{"formula": "CdMnSeTe", "sg": "#156", "xc": "DFT-PBEsol", "magnetization M [μ_B/atom]": 1.25}
{"formula": "PdNi6 intermetallic", "sg": "#71", "case": "+0.8% (010) biaxial strain", "xc": "revPBE", "magnetization M [μ_B/atom]": 0.62}
{"formula": "CoNiCu intermetallic", "sg": "#156", "xc": "DFT (LDA)", "magnetization M [μ_B/atom]": 0.65}
{"formula": "NiPd intermetallic", "sg": "#166", "xc": "DFT (LDA)", "magnetization M [μ_B/atom]": 0.51}
{"formula": "MnFeNi6 intermetallic", "sg": "#123", "xc": "DFT (LDA)", "magnetization M [μ_B/atom]": 1.17}
{"formula": "ordered MnSb0.5As0.5", "sg": "#187", "xc": "DFT (r2SCAN)", "magnetization M [μ_B/atom]": 1.61}
{"formula": "CdMnCl4", "case": "sheet, +1.2% biaxial strain in its plane", "xc": "DFT (r2SCAN)", "magnetization M [μ_B/atom]": 0.83}
{"formula": "WVSe4", "sg": "P-6m2", "case": "-1.5% uniaxial strain along [1-100]", "xc": "LAK", "magnetization M [μ_B/atom]": 0.16}
{"formula": "Mn3AgZn4 intermetallic", "sg": "#65", "xc": "WC", "magnetization M [μ_B/atom]": 1.11}
{"formula": "SrNi2HfO6 (strontium nickel hafnium oxide)", "sg": "#167", "xc": "PBE+U", "magnetization M [μ_B/atom]": 0.20}
{"formula": "L12 Pt3Fe", "sg": "Pm-3m", "xc": "revPBE", "magnetization M [μ_B/atom]": 1.09, "experimental value": "Fe0.25Pt0.75 (alloy, Fm-3m): saturation moment per atom 0.94 μB (4.2 K, magnetization)"}
{"formula": "CuPVO4", "sg": "#14", "xc": "DFT (r2SCAN)", "magnetization M [μ_B/atom]": 0.00}
{"formula": "MgFe3Hg3O8 (magnesium iron mercury oxide)", "sg": "#12", "xc": "DFT (r2SCAN)", "magnetization M [μ_B/atom]": 0.31}
{"formula": "CdMnO2", "sg": "P3m1", "xc": "DFT (LDA)", "magnetization M [μ_B/atom]": 1.23}
{"formula": "NaFe2As2 (sodium iron arsenide)", "sg": "#139", "xc": "DFT-PBE", "remark": "doubtful", "magnetization M [μ_B/atom]": 0.53}
{"formula": "CoRuGeSi", "sg": "#31", "xc": "DFT-PBE", "magnetization M [μ_B/atom]": 0.11}
{"formula": "Co5Ni2SiGe3", "sg": "#187", "xc": "DFT-PBE", "magnetization M [μ_B/atom]": 0.21}
{"formula": "CeSb", "sg": "Fm-3m", "xc": "DFT-PBEsol", "magnetization M [μ_B/atom]": 0.38, "experimental value": "saturation moment per atom 1 μB (field-aligned paramagnetic phase above the 1/3 plateau, single crystal, SQUID magnetometry)"}
{"formula": "Ca2RuSnO6 (calcium ruthenium tin oxide)", "sg": "#123", "case": "at the lattice parameters of Pb2RuSnO6", "xc": "DFT-PBE", "magnetization M [μ_B/atom]": 0.20}
{"formula": "Mn3AlC", "sg": "Pm-3m", "case": "spins ferromagnetic", "xc": "DFT-PBE", "magnetization M [μ_B/atom]": 0.78, "experimental value": "Mn3AlC (cubic perovskite, Pm-3m): saturation moment per atom 0.75 μB"}
{"formula": "ordered Co2Si0.75Ge0.25", "sg": "#6", "case": "ferromagnetic", "xc": "DFT (r2SCAN)", "magnetization M [μ_B/atom]": 0.51}
{"formula": "LiHoSe2 (lithium holmium selenide)", "sg": "#166", "xc": "PW91", "magnetization M [μ_B/atom]": 1.00}
{"formula": "Na5CoSO2", "sg": "P4/mmm", "case": "-1.5% biaxial strain in the (001) plane, other dimensions held", "xc": "PBE+U", "magnetization M [μ_B/atom]": 0.22}
{"formula": "LuFe2Co2Pb2 intermetallic", "sg": "#58", "xc": "DFT-PBE", "magnetization M [μ_B/atom]": 0.97}
{"formula": "MnGeO2", "sg": "#12", "xc": "DFT (LDA)", "magnetization M [μ_B/atom]": 1.18}
{"formula": "Mn2TiSnO6 (manganese titanium tin oxide)", "sg": "#146", "case": "at the lattice parameters of Mn2ZrSnO6", "xc": "DFT (r2SCAN)", "magnetization M [μ_B/atom]": 0.00}
{"formula": "LiCuNiF4", "sg": "Imma", "xc": "DFT (r2SCAN)", "magnetization M [μ_B/atom]": 0.29}
{"formula": "Cr2HfZrN4 (chromium hafnium zirconium nitride)", "sg": "#65", "case": "-1.5% (001) biaxial strain", "xc": "WC", "magnetization M [μ_B/atom]": 0.70}
{"formula": "Sr2CrReO6", "sg": "Fm-3m", "case": "-1.5% biaxial strain in the (111) plane", "xc": "DFT-PBE", "remark": "doubtful", "magnetization M [μ_B/atom]": 0.10, "experimental value": "Sr2CrReO6 (Fm-3m): saturation moment per atom 0.129 μB (film, magnetometry)"}
{"formula": "NiCo2AgAl2 intermetallic", "sg": "#115", "case": "at the lattice parameters of NiCo2CuAl2", "xc": "DFT (LDA)", "magnetization M [μ_B/atom]": 0.48}
{"formula": "VBr2", "sg": "P-3m1", "case": "on the lattice of VI2", "xc": "HSEsol", "magnetization M [μ_B/atom]": 1.00}
{"formula": "PbFe3Mn4O12 (lead iron manganese oxide)", "sg": "#148", "xc": "DFT (r2SCAN)", "magnetization M [μ_B/atom]": 0.00}